Computed values

Crystal & Space group & Theory & Plasma frequency [eV] & rms electron group velocity at E$_{F}$ [×10⁵ m/s] & ρλ [×10⁻¹⁶ Ω m²] & Smallest principal plasma frequency [eV] & ħω_p (max) [eV] & Product of resistivity and electron mean free path along the most favourable axis [×10⁻¹⁶ Ω m²] & experimental value \\
\hline
C$_{3}$Fe$_{3}$V$_{4}$Y$_{2}$ & C2/c, No. 15 & DFT-r2SCAN & 1.96 & 1.82 & 26.5 & 1.55 & 2.28 & 21.0 & - \\
Ag$_{3}$La$_{3}$Mg$_{2}$ & P6$_{3}$/mcm, No. 193 & DFT-r2SCAN & 2.51 & 2.80 & 24.0 & 2.12 & 3.14 & 16.9 & - \\
platinum silicide & R-3m, No. 166 & DFT-r2SCAN & 7.73 & 11.4 & 9.69 & 7.09 & 8.03 & 9.20 & PtSi (Pnma): plasma energy = 3.69 eV (film, IR ellipsometry) \\
FeIr$_{2}$Ta & P4/mmm, No. 123 & DFT-r2SCAN & 4.21 & 5.13 & 15.0 & 3.60 & 5.23 & 9.43 & - \\